Calculated properties

crystal & symmetry & case & method & remark & result & measured \\
\hline
GaAlO3 & Cm & -0.8% biaxial strain in the (100) plane & DFT-PBEsol & - & hole eff. mass (directional harmonic avg.) 3.528 m_e; strain energy 1.195 meV atom⁻¹; average of the two in-plane principal stresses (tension taken as positive) -2.196 GPa & - \\
NaAgO & P-42m & - & DFT-PBE & doubtful & hole eff. mass (directional harmonic avg.) 1.092 m_e & - \\
NaSbO$_3$ & P4/mbm & - & BLYP & doubtful & hole eff. mass (directional harmonic avg.) 1.288 m_e & - \\
WS$_2$ & P6$_3$/mmc & sheared by +1.5% between the [11$\bar{2}$0] and [0001] axes & PBE+D3(BJ) & - & hole eff. mass (directional harmonic avg.) 0.632 m_e; strain energy 0.268 meV atom⁻¹; shear component of the stress tensor 0.322 GPa & WS2 (single layer, P63/mmc): hole mass = 0.39 m_e (monolayer, film, 300 K, parabolic fit of ARPES bands) \\
SnMgO2 & P4mm & - & PBE+D3(BJ) & doubtful & hole eff. mass (directional harmonic avg.) 1.690 m_e & - \\
NaBiTi2O6 & P4/mmm & - & PBE+U & doubtful & hole eff. mass (directional harmonic avg.) 1.496 m_e & - \\
WMoS$_2$Se$_2$ & P3m1 & external pressure of 0.5 GPa & GLLB-SC & - & hole eff. mass (directional harmonic avg.) 0.810 m_e & - \\
natisite-type Li$_2$TiGeO$_5$ & - & - & DFT (LDA) & - & hole eff. mass (directional harmonic avg.) 1.470 m_e & - \\
SnGeC$_{14}$ & P$\bar{4}$m2 & - & GFN1-xTB (tight binding) & - & hole eff. mass (directional harmonic avg.) 0.513 m_e; G$_H$ 227.9 GPa; polycrystalline Young's modulus (Hill) 567.4 GPa; stiffness matrix element C11 704.0 GPa; stiffness matrix element C12 158.2 GPa & - \\
BaCaHf$_2$O$_6$ & P4/mmm & - & DFT-PBEsol & doubtful & hole eff. mass (directional harmonic avg.) 1.238 m_e & - \\
B1 RbBr & - & -1% biaxial strain parallel to (001) & DFT-PBEsol & - & hole eff. mass (directional harmonic avg.) 1.292 m_e; strain energy 1.065 meV atom⁻¹; average of the two in-plane principal stresses (tension taken as positive) -0.398 GPa & - \\
CoSbS & P2$_1$3 & - & DFT-PBE & - & hole eff. mass (directional harmonic avg.) 0.502 m_e & - \\
Pb3SnZr2O9 & Cmmm & - & DFT (r2SCAN) & doubtful & hole eff. mass (directional harmonic avg.) 1.588 m_e & - \\
Zn$_4$Se$_3$Te & P3m1 & - & DFT (r2SCAN) & - & hole eff. mass (directional harmonic avg.) 0.312 m_e & - \\
Ga$_2$S$_2$Te & I4$_1$md & +3.6% biaxial strain parallel to (001), zero out-of-plane strain & DFT-PBEsol & doubtful & hole eff. mass (directional harmonic avg.) 1.899 m_e & - \\
Sn$_3$SiO$_8$ & R$\bar{3}$ & uniaxially strained by +3% along [11$\bar{2}$0] & vdW-DF-cx & doubtful & hole eff. mass (directional harmonic avg.) 2.162 m_e & - \\